Relaxed structures from a DFT study of Bi on S's site in ZnS (F-43m)

They can include metastable forms and reference structures, such as a clean host or a free molecule. Learned potentials proposed many of the starting structures, and made any amorphous part.

A periodic cell (BiS63Zn64, charge +3), relaxed in r2SCAN with forces of up to 0.10 eV/Å left:
128
Lattice="-10.7802 0 10.7802 0 10.7802 10.7802 -10.7802 10.7802 0" pbc="T T T"
Zn -7.974 7.954 0.107
Zn -5.394 2.703 2.702
Zn -8.058 5.345 2.724
Zn -10.733 8.058 2.702
Zn -7.873 10.583 2.719
Zn -5.238 7.939 2.785
Zn -0.314 3.036 3.042
S -9.411 9.447 4.008
S -4.011 4.02 4.052
S -6.715 6.695 4.068
S -12.13 12.107 4.069
Zn -5.404 10.754 5.349
Zn -5.349 5.382 5.394
Zn -2.671 8.048 5.406
Zn -13.474 8.098 5.39
Zn -8.058 8.099 5.353
Zn -10.729 10.773 5.414
Zn -8.068 13.433 5.415
Zn -13.485 13.481 5.448
Zn -10.769 16.218 5.462
S -6.759 4.051 6.744
S -9.469 6.806 6.664
S -6.739 9.435 6.722
S -12.124 9.452 6.72
S -4.027 6.726 6.766
S -14.837 12.113 6.78
S -9.425 12.128 6.75
S -12.116 14.829 6.769
Zn -5.23 2.891 7.961
Zn -8.089 5.541 7.966
Zn -0.116 8.009 8.033
Zn -2.852 10.782 7.952
Zn -16.149 8.082 8.088
Zn -10.786 8.118 8.078
Zn -5.4 8.098 8.068
Zn -13.43 10.779 8.113
Zn -8.077 10.777 8.089
Zn -10.763 13.477 8.107
Zn -5.416 13.49 8.074
Zn -8.079 16.141 8.108
Zn -13.454 16.186 8.114
S -9.51 4.195 9.282
S -12.139 6.759 9.406
S -6.749 6.757 9.427
S -14.803 9.431 9.425
S -9.438 9.445 9.427
S -4.056 9.442 9.425
S -12.112 12.135 9.447
S -6.744 12.138 9.423
S -9.43 14.821 9.448
S -14.81 14.84 9.5
S -12.122 17.527 9.501
S -17.672 12.058 9.69
Zn -7.736 3.374 10.316
Zn -0.657 10.499 10.325
Zn -10.789 5.486 10.777
Zn -5.365 5.487 10.79
Zn -13.453 8.093 10.787
Zn -8.091 8.127 10.773
Zn -2.762 8.078 10.791
Zn -10.766 10.787 10.794
Zn -5.418 10.796 10.765
Zn -13.429 13.462 10.815
Zn -8.082 13.471 10.789
Zn -2.782 13.497 10.774
Zn -10.763 16.137 10.816
Zn -5.385 16.16 10.779
Zn -16.051 10.679 10.895
Bi -19.812 11.698 11.328
S -12.093 4.015 12.067
S -14.749 6.671 12.11
S -9.43 6.765 12.125
S -12.114 9.431 12.134
S -6.743 9.451 12.125
S -9.431 12.136 12.136
S -4.061 12.134 12.12
S -6.725 14.816 12.128
S -17.326 9.236 12.178
S -14.784 12.118 12.155
S -12.127 14.828 12.155
S -17.507 14.871 12.169
S -9.415 17.48 12.158
S -14.837 17.551 12.172
S -12.149 20.224 12.16
Zn -13.439 5.371 13.481
Zn -8.107 5.472 13.496
Zn -10.775 8.104 13.487
Zn -5.42 8.137 13.5
Zn -13.433 10.762 13.509
Zn -8.091 10.792 13.471
Zn -2.755 10.82 13.483
Zn -16.131 13.442 13.482
Zn -10.774 13.472 13.483
Zn -13.475 16.177 13.483
S -12.096 6.718 14.833
S -9.43 9.446 14.832
S -17.523 12.117 14.786
S -12.125 12.139 14.84
S -6.739 12.135 14.826
S -14.846 14.842 14.803
S -9.44 14.821 14.838
S -17.524 17.547 14.845
S -12.139 17.551 14.799
S -14.828 20.235 14.839
S -14.774 9.41 14.854
S -20.179 14.852 14.865
Zn -13.494 13.5 16.141
Zn -8.09 13.475 16.147
Zn -10.799 16.195 16.135
Zn -8.082 8.125 16.175
Zn -10.783 10.787 16.153
Zn -5.41 10.794 16.164
Zn -16.176 16.18 16.17
S -14.897 12.168 17.438
S -12.129 9.455 17.534
S -9.434 12.13 17.522
S -17.532 14.831 17.498
S -12.158 14.861 17.475
S -14.828 17.533 17.499
S -20.185 17.561 17.575
S -17.515 20.23 17.554
Zn -8.101 10.79 18.806
Zn -10.806 13.507 18.76
Zn -13.491 16.194 18.848
S -12.303 12.219 20.033
S -14.839 14.841 20.182
S -17.5 17.504 20.196
S -20.16 20.307 20.428

A periodic cell (BiS63Zn64, atomic moments summing to 0.8 μB), relaxed in r2SCAN:
128
Lattice="-10.7802 0 10.7802 0 10.7802 10.7802 -10.7802 10.7802 0" pbc="T T T"
Zn -8.087 8.083 0.003
Zn -2.73 5.424 2.699
Zn -5.361 8.048 2.706
Zn -7.95 10.64 2.843
S -4.039 4.037 4.043
S -12.113 12.138 4.029
S -6.73 6.72 4.051
S -9.431 9.359 4.107
Zn -5.389 0.001 5.39
Zn -5.387 5.381 5.393
Zn -0.006 5.425 5.426
Zn -8.076 8.045 5.424
Zn -13.474 8.086 5.389
Zn -2.696 8.082 5.39
Zn -10.764 10.778 5.386
Zn -5.357 10.766 5.426
Zn -13.476 13.471 5.391
Zn -8.07 13.464 5.399
S -6.736 4.036 6.74
S -9.448 6.733 6.74
S -4.042 6.729 6.738
S -12.132 9.444 6.732
S -6.734 9.419 6.744
S -14.821 12.128 6.737
S -9.431 12.126 6.739
S -12.128 14.817 6.735
Zn -8.08 5.422 8.051
Zn -0.013 8.046 8.054
Zn -16.17 8.086 8.086
Zn -10.785 8.096 8.077
Zn -5.39 8.081 8.086
Zn -13.477 10.781 8.085
Zn -8.082 10.778 8.085
Zn -2.731 10.765 8.051
Zn -16.167 13.47 8.082
Zn -10.779 13.475 8.086
Zn -13.479 16.161 8.082
Zn -8.08 16.17 8.088
S -9.467 4.114 9.367
S -6.735 6.733 9.431
S -12.142 6.759 9.42
S -14.831 9.445 9.431
S -9.434 9.43 9.431
S -4.048 9.419 9.43
S -17.531 12.139 9.446
S -12.128 12.124 9.432
S -6.736 12.126 9.432
S -14.825 14.816 9.433
S -9.432 14.82 9.431
S -12.137 17.499 9.426
Zn -0.138 10.638 10.631
Zn -7.973 2.955 10.661
Zn -10.792 5.429 10.77
Zn -5.356 5.422 10.775
Zn -2.727 8.046 10.771
Zn -13.484 8.098 10.775
Zn -8.082 8.089 10.777
Zn -16.177 10.779 10.798
Zn -10.78 10.78 10.78
Zn -5.389 10.778 10.777
Zn -13.474 13.474 10.782
Zn -8.085 13.475 10.78
Zn -2.701 13.463 10.767
Zn -10.78 16.169 10.781
S -12.19 4.112 12.098
S -14.822 6.735 12.113
S -9.432 6.743 12.129
S -17.461 9.365 12.134
S -12.129 9.43 12.127
S -6.735 9.43 12.13
Bi -20.215 12.085 12.127
S -14.822 12.126 12.13
S -9.432 12.124 12.128
S -4.044 12.125 12.127
S -12.129 14.819 12.129
S -6.735 14.82 12.127
S -14.824 17.514 12.144
S -9.432 17.511 12.128
S -12.185 20.144 12.122
S -17.456 14.891 12.16
Zn -8.073 5.429 13.488
Zn -10.783 8.088 13.478
Zn -13.476 10.778 13.479
Zn -8.085 10.78 13.475
Zn -2.689 10.778 13.457
Zn -16.165 13.462 13.491
Zn -10.781 13.474 13.476
Zn -5.391 13.475 13.474
Zn -13.474 16.169 13.48
Zn -8.086 16.169 13.475
Zn -16.161 18.877 13.48
Zn -10.779 18.863 13.473
Zn -10.892 2.958 13.596
S -12.13 6.733 14.826
S -14.819 9.421 14.827
S -9.431 9.43 14.825
S -12.129 12.126 14.825
S -6.736 12.124 14.824
S -14.819 14.824 14.826
S -9.434 14.819 14.825
S -17.503 17.54 14.837
S -12.13 17.512 14.825
S -14.814 20.225 14.826
S -17.452 12.119 14.891
S -20.178 14.896 14.891
Zn -10.783 10.778 16.172
Zn -13.478 13.476 16.172
Zn -8.087 13.474 16.169
Zn -16.166 16.172 16.174
Zn -10.785 16.17 16.168
Zn -18.86 18.878 16.18
S -12.133 9.42 17.513
S -14.823 12.133 17.519
S -9.434 12.126 17.517
S -17.513 14.825 17.524
S -12.132 14.824 17.513
S -20.197 17.515 17.517
S -14.822 17.522 17.518
S -17.513 20.225 17.525
Zn -8.101 10.779 18.87
Zn -16.168 13.477 18.865
Zn -10.797 13.463 18.858
Zn -13.479 16.172 18.862
S -12.195 12.119 20.146
S -20.215 20.14 20.149
S -14.826 14.824 20.211
S -17.514 17.514 20.211
Zn -16.172 16.169 21.556

A periodic cell (BiS63Zn64, charge +2, atomic moments summing to 2.2 μB), relaxed in r2SCAN:
128
Lattice="-10.7802 0 10.7802 0 10.7802 10.7802 -10.7802 10.7802 0" pbc="T T T"
Zn -2.737 5.436 2.712
Zn -5.348 8.048 2.712
Zn -0.295 2.991 2.989
Zn -7.787 10.483 2.993
S -4.049 4.044 4.04
S -6.738 6.735 4.041
S -9.454 9.397 4.078
S -12.167 12.109 4.082
Zn -2.739 2.724 5.433
Zn -5.389 5.396 5.391
Zn -0.018 5.437 5.431
Zn -8.068 8.047 5.432
Zn -13.479 8.085 5.393
Zn -2.697 8.086 5.392
Zn -10.777 10.787 5.439
Zn -5.349 10.768 5.431
Zn -8.089 13.473 5.438
S -6.74 4.044 6.731
S -9.455 6.738 6.736
S -4.043 6.739 6.737
S -12.132 9.429 6.739
S -6.737 9.434 6.742
S -14.823 12.108 6.737
S -12.125 14.825 6.744
S -9.432 12.128 6.753
Zn -5.348 2.723 8.041
Zn -8.068 5.436 8.043
Zn -0.019 8.048 8.042
Zn -2.737 10.768 8.044
Zn -13.478 5.395 8.082
Zn -2.697 5.396 8.083
Zn -16.168 8.085 8.082
Zn -10.784 8.097 8.094
Zn -5.388 8.086 8.083
Zn -13.465 10.78 8.095
Zn -8.082 10.78 8.1
Zn -10.782 13.481 8.1
Zn -5.399 13.481 8.093
Zn -8.081 16.163 8.094
S -9.454 4.08 9.395
S -12.132 6.739 9.428
S -6.739 6.744 9.434
S -14.822 9.429 9.429
S -9.435 9.435 9.433
S -4.047 9.435 9.433
S -17.478 12.109 9.393
S -12.126 12.128 9.434
S -6.738 12.13 9.433
S -14.817 14.824 9.435
S -9.431 14.823 9.434
S -12.127 17.515 9.434
Zn -7.791 2.991 10.486
Zn -0.297 10.484 10.483
Zn -10.777 5.441 10.784
Zn -5.349 5.437 10.762
Zn -2.738 8.048 10.761
Zn -13.466 8.097 10.777
Zn -8.083 8.105 10.777
Zn -16.121 10.787 10.783
Zn -10.777 10.787 10.783
Zn -5.406 10.78 10.777
Zn -13.46 13.481 10.779
Zn -8.088 13.475 10.783
Zn -2.743 13.473 10.783
Zn -10.783 16.159 10.777
Zn -5.4 16.163 10.776
Zn -8.089 18.819 10.784
S -12.166 4.08 12.106
S -14.825 6.739 12.105
S -9.433 6.754 12.128
S -17.482 9.397 12.105
S -12.127 9.435 12.126
S -6.738 9.435 12.129
Bi -20.214 12.136 12.127
S -14.808 12.128 12.128
S -9.433 12.129 12.128
S -4.058 12.129 12.127
S -12.126 14.823 12.13
S -6.739 14.823 12.126
S -17.48 14.86 12.149
S -14.821 17.519 12.15
S -9.432 17.504 12.128
S -12.164 20.176 12.15
Zn -8.09 5.441 13.471
Zn -10.783 8.105 13.477
Zn -5.4 8.098 13.478
Zn -13.461 10.78 13.479
Zn -8.089 10.786 13.472
Zn -2.745 10.787 13.472
Zn -16.123 13.473 13.472
Zn -10.778 13.475 13.472
Zn -5.406 13.481 13.476
Zn -13.466 16.163 13.479
Zn -8.082 16.159 13.478
Zn -10.776 18.819 13.471
S -12.127 6.744 14.822
S -14.819 9.434 14.823
S -9.431 9.435 14.822
S -12.127 12.13 14.822
S -6.739 12.128 14.821
S -14.822 14.827 14.827
S -9.435 14.823 14.821
S -17.514 17.52 14.827
S -12.132 17.517 14.827
S -14.824 20.21 14.827
S -17.483 12.149 14.858
S -20.192 14.86 14.861
Zn -8.082 8.097 16.16
Zn -10.784 10.781 16.155
Zn -5.401 10.78 16.16
Zn -13.467 13.48 16.162
Zn -8.084 13.481 16.154
Zn -16.168 16.176 16.173
Zn -10.785 16.163 16.161
S -12.128 9.435 17.513
S -14.823 12.149 17.518
S -9.433 12.129 17.503
S -17.514 14.826 17.518
S -12.132 14.827 17.517
S -20.191 17.519 17.519
S -14.823 17.518 17.518
S -17.514 20.21 17.517
Zn -8.089 10.787 18.816
Zn -10.777 13.474 18.818
S -12.163 12.149 20.178
S -14.824 14.827 20.209
S -17.514 17.517 20.209
S -20.191 20.177 20.177

A periodic cell (BiS26Zn27, charge +3), relaxed in r2SCAN with forces of up to 0.15 eV/Å left:
54
Lattice="-8.0852 0 8.0852 0 8.0852 8.0852 -8.0852 8.0852 0" pbc="T T T"
Zn -5.361 5.379 0.067
Zn -2.724 0.069 2.719
Zn -5.338 2.693 2.706
Zn -7.978 5.283 2.79
Zn -5.384 7.907 2.765
Zn -0.292 3.247 3.026
S -9.223 9.41 3.946
S -3.955 4.001 4.058
S -6.687 6.609 4.167
Zn -5.36 0.092 5.377
Zn -5.325 5.292 5.444
Zn -10.748 5.427 5.406
Zn -10.658 10.801 5.379
Zn -7.969 8.049 5.461
S -4.001 6.744 6.72
S -9.395 6.754 6.735
S -12.003 9.43 6.727
S -6.681 9.448 6.746
S -9.319 12.153 6.742
S -6.747 3.966 6.791
Zn -0.759 7.726 7.301
Zn -4.964 3.043 7.785
Zn -2.659 5.382 7.995
Zn -8.034 5.455 8.08
Zn -10.681 8.085 8.13
Zn -5.352 8.105 8.085
Zn -8.019 10.763 8.118
Zn -2.776 10.837 8.063
S -9.458 4.106 9.365
S -12.082 6.746 9.424
S -6.712 6.778 9.421
Bi -15.495 8.872 9.4
S -4.002 9.441 9.425
S -9.389 9.451 9.452
S -6.69 12.108 9.455
S -12.033 12.232 9.47
S -9.244 14.917 9.499
Zn -10.787 5.431 10.789
Zn -5.342 5.544 10.77
Zn -8.051 8.117 10.785
Zn -10.731 10.777 10.774
S -12.278 9.504 11.969
S -9.425 6.773 12.129
S -6.708 9.453 12.13
S -9.447 12.144 12.129
S -14.736 12.269 12.177
S -12.08 14.887 12.167
Zn -10.995 8.111 13.231
Zn -8.076 10.787 13.413
Zn -8.042 5.504 13.5
Zn -13.459 10.802 13.5
S -9.724 9.556 14.543
S -12.157 12.204 14.802
S -14.805 15.01 14.99

A periodic cell (BiS26Zn27, atomic moments summing to 0.8 μB), relaxed in r2SCAN with forces of up to 0.17 eV/Å left:
54
Lattice="-8.0852 0 8.0852 0 8.0852 8.0852 -8.0852 8.0852 0" pbc="T T T"
Zn -5.383 5.38 0.002
Zn -2.701 5.385 2.707
Zn -5.272 7.944 2.837
S -4.043 4.019 4.048
S -9.424 9.44 4.039
S -6.751 6.675 4.09
Zn -10.779 5.394 5.392
Zn -5.379 5.386 5.391
Zn -0.018 5.389 5.399
Zn -8.073 8.089 5.389
Zn -2.693 8.07 5.396
Zn -10.78 10.772 5.39
Zn -5.375 10.768 5.398
S -6.78 4.086 6.693
S -4.043 6.718 6.742
S -9.442 6.758 6.73
S -12.132 9.435 6.747
S -6.735 9.425 6.742
S -9.433 12.102 6.742
Zn -0.11 7.947 7.943
Zn -5.278 2.93 7.961
Zn -8.096 5.427 8.083
Zn -2.688 5.389 8.077
Zn -10.787 8.082 8.106
Zn -5.385 8.086 8.083
Zn -8.082 10.776 8.094
Zn -2.693 10.766 8.076
S -9.478 4.088 9.404
S -12.09 6.68 9.435
S -6.735 6.74 9.437
Bi -14.834 9.384 9.432
S -9.436 9.422 9.44
S -4.036 9.423 9.434
S -6.736 12.121 9.435
S -9.466 14.768 9.437
S -12.082 12.17 9.467
Zn -5.378 5.426 10.79
Zn -8.09 8.084 10.787
Zn -2.686 8.085 10.766
Zn -10.783 10.763 10.797
Zn -5.393 10.777 10.775
Zn -8.091 13.465 10.782
Zn -8.187 2.938 10.9
S -9.433 6.719 12.13
S -6.736 9.423 12.129
S -9.44 12.117 12.134
S -12.112 14.842 12.14
S -12.086 9.415 12.177
S -14.782 12.181 12.187
Zn -5.401 8.086 13.478
Zn -8.101 10.763 13.47
S -9.47 9.418 14.786
S -12.117 12.118 14.822
S -14.806 14.758 14.781

A periodic cell (BiS26Zn27, charge +3), relaxed in HSE06 with forces of up to 0.13 eV/Å left:
54
Lattice="-8.0852 0 8.0852 0 8.0852 8.0852 -8.0852 8.0852 0" pbc="T T T"
Zn -5.277 5.274 0.114
Zn -2.752 0.065 2.712
Zn -5.375 2.685 2.715
Zn -8.045 5.392 2.683
Zn -2.552 5.268 2.752
Zn -0.242 3.003 3.075
S -6.746 6.825 3.955
S -4.036 4.027 4.085
S -9.454 9.421 4.128
Zn -5.393 5.528 5.273
Zn -2.829 8.083 5.259
Zn -2.598 2.831 5.384
Zn -10.765 5.415 5.397
Zn -8.024 8.093 5.439
Zn -5.362 10.757 5.438
Zn -8.131 13.485 5.461
S -6.832 4.209 6.574
S -4.044 6.745 6.73
S -9.426 6.765 6.724
S -6.716 9.442 6.758
S -9.421 12.147 6.857
S -12.283 9.387 7.002
Zn -5.052 3.424 7.618
Zn -0.654 7.845 7.611
Zn -8.082 5.475 8.1
Zn -2.712 5.462 8.145
Zn -5.381 8.103 8.091
Zn -8.035 10.753 8.136
Zn -2.736 10.795 8.094
Zn -10.669 8.019 8.194
Bi -14.434 9.026 8.578
S -9.322 3.955 9.391
S -6.739 6.774 9.439
S -4.046 9.451 9.433
S -11.929 6.559 9.476
S -9.407 9.441 9.47
S -6.718 12.111 9.471
S -12.144 12.186 9.498
S -9.428 14.889 9.474
Zn -5.421 5.502 10.811
Zn -13.264 7.922 10.769
Zn -8.076 8.092 10.802
Zn -10.746 10.781 10.778
S -12.186 9.474 12.041
S -6.738 9.441 12.142
S -9.455 12.191 12.076
S -9.403 6.732 12.176
S -14.773 12.208 12.241
S -12.121 14.863 12.167
Zn -5.401 8.12 13.423
Zn -8.105 10.824 13.368
S -9.614 9.544 14.611
S -12.107 12.141 14.805
S -14.737 14.923 15.057

A periodic cell (BiS26Zn27, charge +2, net moment 3 μB), relaxed in HSE06:
54
Lattice="-8.0852 0 8.0852 0 8.0852 8.0852 -8.0852 8.0852 0" pbc="T T T"
Zn -5.388 2.7 2.692
Zn -2.696 5.398 2.702
Zn -0.296 2.999 2.992
Zn -5.085 7.788 2.996
S -4.041 4.044 4.042
S -6.772 6.716 4.057
S -9.452 9.398 4.066
Zn -2.692 2.72 5.389
Zn -10.778 5.4 5.39
Zn -5.38 5.399 5.387
Zn -0.008 5.398 5.389
Zn -8.074 8.096 5.437
Zn -5.399 10.77 5.439
S -6.77 4.061 6.709
S -9.427 6.732 6.738
S -4.036 6.737 6.734
S -12.101 9.399 6.714
S -9.429 12.13 6.739
S -6.739 9.427 6.755
Zn -5.089 2.999 7.787
Zn -0.299 7.789 7.783
Zn -8.07 5.44 8.094
Zn -2.692 5.399 8.074
Zn -10.729 8.097 8.09
Zn -5.388 8.089 8.085
Zn -8.082 10.784 8.085
Zn -2.743 10.772 8.095
Zn -5.394 13.425 8.09
S -9.456 4.064 9.395
S -12.108 6.716 9.394
S -6.736 6.754 9.434
S -9.414 9.426 9.427
S -4.055 9.427 9.437
Bi -14.821 9.45 9.431
S -6.735 12.114 9.431
S -12.096 12.147 9.471
S -9.446 14.798 9.47
Zn -5.399 5.441 10.768
Zn -8.083 8.091 10.78
Zn -2.741 8.096 10.772
Zn -10.726 10.77 10.77
Zn -8.075 13.425 10.773
S -9.434 6.736 12.128
S -6.727 9.428 12.112
S -12.105 9.471 12.147
S -9.438 12.127 12.136
S -12.126 14.816 12.127
S -14.783 12.148 12.154
Zn -5.396 8.095 13.427
Zn -8.072 10.77 13.424
Zn -10.778 8.089 13.473
S -9.451 9.471 14.802
S -12.117 12.126 14.814
S -14.783 14.797 14.807

A periodic cell (BiS26Zn27, charge +1, net moment 2 μB), relaxed in HSE06 with forces of up to 0.14 eV/Å left:
54
Lattice="-8.0852 0 8.0852 0 8.0852 8.0852 -8.0852 8.0852 0" pbc="T T T"
Zn -5.395 5.383 0.016
Zn -8.066 5.383 2.687
Zn -2.707 5.394 2.702
Zn -0.247 2.949 2.929
Zn -5.168 7.974 2.922
S -4.035 4.025 4.045
S -6.736 6.713 4.062
S -9.445 9.39 4.061
Zn -10.778 5.394 5.388
Zn -5.379 5.392 5.376
Zn -2.694 8.034 5.388
Zn -8.058 8.075 5.417
Zn -10.776 10.782 5.391
Zn -5.376 10.771 5.428
Zn -8.085 13.474 5.403
S -6.772 4.07 6.698
S -9.435 6.737 6.735
S -4.042 6.708 6.746
S -12.105 9.391 6.721
S -6.731 9.427 6.746
S -9.429 12.112 6.739
Zn -5.159 2.948 7.83
Zn -0.234 7.977 7.84
Zn -8.081 5.428 8.086
Zn -10.752 8.076 8.111
Zn -5.383 8.084 8.08
Zn -8.077 10.778 8.091
Zn -2.734 10.777 8.075
Zn -10.762 13.475 8.082
S -9.466 4.067 9.397
S -12.109 6.717 9.434
S -6.733 6.741 9.432
Bi -14.808 9.356 9.442
S -9.422 9.427 9.436
S -4.048 9.427 9.431
S -6.734 12.119 9.434
S -9.433 14.811 9.436
S -12.101 12.139 9.461
Zn -5.392 5.425 10.775
Zn -8.086 8.083 10.782
Zn -2.72 8.08 10.758
Zn -10.742 10.772 10.79
Zn -5.391 10.78 10.776
S -9.421 6.709 12.125
S -6.737 9.427 12.118
S -9.427 12.147 12.12
S -12.124 14.821 12.128
S -12.042 9.466 12.21
S -14.788 12.14 12.155
Zn -5.408 8.081 13.445
Zn -8.091 10.779 13.432
S -9.514 9.476 14.735
S -12.131 12.148 14.826
S -14.814 14.807 14.813

A periodic cell (BiS26Zn27, charge -1), relaxed in HSE06 with forces of up to 0.10 eV/Å left:
54
Lattice="-8.0852 0 8.0852 0 8.0852 8.0852 -8.0852 8.0852 0" pbc="T T T"
Zn -5.385 2.704 2.697
Zn -8.086 5.401 2.699
Zn -10.773 8.084 2.698
Zn -0.108 2.805 2.805
Zn -5.294 7.991 2.786
S -4.037 4.048 4.044
S -6.742 6.699 4.08
S -9.478 9.42 4.09
Zn -8.082 2.697 5.403
Zn -2.693 2.707 5.388
Zn -10.778 5.388 5.391
Zn -5.39 5.401 5.386
Zn -13.471 8.084 5.395
Zn -8.085 8.084 5.383
S -6.734 4.085 6.692
S -9.426 6.729 6.741
S -4.035 6.736 6.73
S -12.076 9.42 6.688
S -6.736 9.429 6.735
S -9.432 12.132 6.735
Zn -5.272 2.808 7.973
Zn -0.095 7.987 7.988
Zn -10.765 2.698 8.085
Zn -13.469 5.401 8.081
Zn -8.081 5.378 8.086
Zn -2.691 5.4 8.082
Zn -10.784 8.084 8.081
Zn -5.384 8.086 8.08
Zn -8.086 10.788 8.081
S -9.475 4.086 9.431
S -12.085 6.697 9.424
S -6.735 6.733 9.433
S -9.431 9.43 9.43
S -4.038 9.43 9.435
Bi -14.821 9.462 9.427
S -6.735 12.128 9.432
S -12.076 12.173 9.437
S -9.471 14.779 9.442
Zn -10.781 5.4 10.777
Zn -8.087 8.086 10.783
Zn -10.79 10.782 10.78
Zn -13.475 13.467 10.779
S -9.435 6.735 12.132
S -6.732 9.43 12.129
S -9.429 12.118 12.129
S -12.126 14.813 12.126
S -12.091 9.433 12.162
S -14.817 12.172 12.174
Zn -8.082 5.4 13.476
Zn -10.779 8.102 13.472
Zn -13.473 10.783 13.461
S -9.467 9.432 14.786
S -12.124 12.117 14.824
S -14.811 14.781 14.783

A periodic cell (BiS26Zn27, charge +5), relaxed in HSE06:
54
Lattice="-8.0852 0 8.0852 0 8.0852 8.0852 -8.0852 8.0852 0" pbc="T T T"
Zn -2.811 5.514 2.887
Zn -5.089 7.797 3.001
Zn -0.407 3.106 3.339
S -4.008 3.958 4.081
S -6.749 6.698 4.083
S -9.436 9.337 4.069
Zn -5.199 5.514 5.278
Zn -2.789 7.897 5.3
Zn -10.787 5.399 5.388
Zn -10.729 10.703 5.447
Zn -8.04 8.09 5.465
Zn -5.384 10.725 5.473
Zn -7.995 13.409 5.455
S -9.461 6.747 6.713
S -12.108 9.337 6.738
S -6.78 3.959 6.817
S -3.997 6.689 6.836
S -6.726 9.415 6.771
S -9.411 12.099 6.765
Zn -4.751 3.106 7.684
Zn -0.416 7.439 7.675
Zn -8.086 5.634 8.087
Zn -10.711 8.09 8.132
Zn -5.405 8.096 8.101
Zn -8.064 10.754 8.111
Zn -2.938 10.785 8.099
Zn -5.392 13.403 8.14
Zn -10.72 13.411 8.182
Bi -7.638 2.255 8.538
S -9.36 3.96 9.396
S -12.093 6.699 9.424
S -9.406 9.415 9.448
S -6.729 12.094 9.446
S -6.712 6.75 9.463
S -4.067 9.404 9.46
S -12.101 12.115 9.544
S -9.429 14.794 9.536
Zn -5.384 5.46 10.794
Zn -8.076 8.096 10.769
Zn -2.768 8.084 10.787
Zn -10.703 10.726 10.792
Zn -5.405 10.773 10.77
Zn -8.033 13.403 10.785
S -6.717 9.404 12.107
S -9.458 12.151 12.124
S -12.119 14.814 12.143
S -9.339 6.689 12.176
S -12.072 9.435 12.189
S -14.717 12.114 12.16
Zn -8.077 10.785 13.237
Zn -5.391 8.084 13.407
S -12.136 12.15 14.803
S -14.727 14.793 14.83
S -9.348 9.476 14.913

A periodic cell (BiS26Zn27, charge +4, net moment 1 μB), relaxed in HSE06:
54
Lattice="-8.0852 0 8.0852 0 8.0852 8.0852 -8.0852 8.0852 0" pbc="T T T"
Zn -2.798 5.442 2.855
Zn -5.117 7.735 2.974
Zn -0.362 3.133 3.385
S -4.022 3.921 4.067
S -6.763 6.651 4.091
S -9.407 9.345 4.082
Zn -5.236 5.436 5.3
Zn -2.801 8.02 5.289
Zn -10.729 10.705 5.446
Zn -8.035 8.061 5.48
Zn -5.387 10.74 5.461
Zn -8.051 13.517 5.488
S -9.438 6.704 6.738
S -4.032 6.689 6.772
S -12.097 9.346 6.767
S -6.725 9.414 6.769
S -9.418 12.114 6.758
S -6.79 3.847 6.856
Zn -4.698 3.141 7.724
Zn -0.375 7.77 7.713
Zn -2.852 10.695 8.017
Zn -8.077 5.519 8.099
Zn -10.699 8.063 8.139
Zn -5.399 8.071 8.09
Zn -8.077 10.758 8.099
Zn -5.418 13.402 8.106
Zn -10.684 13.521 8.128
Bi -7.336 2.227 8.828
S -9.313 3.839 9.381
S -12.089 6.654 9.41
S -6.727 6.73 9.449
S -9.41 9.414 9.449
S -4.063 9.398 9.441
S -6.74 12.091 9.436
S -12.023 12.217 9.539
S -9.382 14.862 9.499
Zn -5.374 5.485 10.805
Zn -8.087 8.071 10.774
Zn -2.745 8.092 10.775
Zn -10.716 10.74 10.789
Zn -5.424 10.741 10.751
Zn -8.067 13.403 10.761
S -9.406 6.688 12.141
S -6.737 9.398 12.111
S -12.186 9.454 12.075
S -9.443 12.138 12.127
S -14.723 12.214 12.237
S -12.101 14.84 12.16
Zn -8.158 10.696 13.323
Zn -5.403 8.092 13.429
Zn -10.787 13.464 13.475
S -9.565 9.416 14.694
S -12.133 12.137 14.818
S -14.764 14.858 14.874

A periodic cell (BiS26Zn27, charge +3, net moment 2 μB), relaxed in HSE06:
54
Lattice="-8.0852 0 8.0852 0 8.0852 8.0852 -8.0852 8.0852 0" pbc="T T T"
Zn -2.656 5.329 2.708
Zn -0.319 2.986 3.007
Zn -5.021 7.784 3.006
S -6.79 6.817 3.999
S -4.094 4.047 4.052
S -9.505 9.423 4.113
Zn -0.019 5.325 5.34
Zn -5.406 5.514 5.32
Zn -2.677 2.83 5.365
Zn -10.786 5.414 5.391
Zn -5.382 10.764 5.431
Zn -8.078 8.128 5.455
S -6.825 4.193 6.629
S -9.468 6.78 6.733
S -4.028 6.763 6.721
S -6.729 9.444 6.75
S -9.445 12.13 6.782
S -12.385 9.397 6.994
Zn -5.021 3.501 7.716
Zn -0.311 7.784 7.709
Zn -8.11 5.496 8.101
Zn -2.626 5.514 8.095
Zn -5.389 8.102 8.081
Zn -8.073 10.769 8.098
Zn -2.739 10.764 8.072
Zn -5.395 13.381 8.082
Zn -10.723 8.07 8.161
Bi -14.281 9.28 8.886
S -9.417 4.016 9.375
S -12.089 6.641 9.412
S -6.737 6.768 9.431
S -9.422 9.439 9.446
S -4.058 9.445 9.422
S -6.749 12.116 9.438
S -12.017 12.279 9.52
S -9.387 14.901 9.482
Zn -5.41 5.496 10.803
Zn -8.091 8.082 10.783
Zn -2.761 8.128 10.768
Zn -10.703 10.797 10.783
Zn -5.409 10.771 10.761
Zn -8.065 13.461 10.758
S -9.432 6.707 12.121
S -6.751 9.439 12.113
S -12.079 9.485 12.132
S -14.768 12.096 12.105
S -9.429 12.181 12.123
S -12.124 14.866 12.158
Zn -5.469 8.068 13.413
Zn -8.088 10.797 13.395
Zn -10.759 8.096 13.451
S -9.438 9.486 14.771
S -12.109 12.123 14.801
S -14.808 14.721 14.773
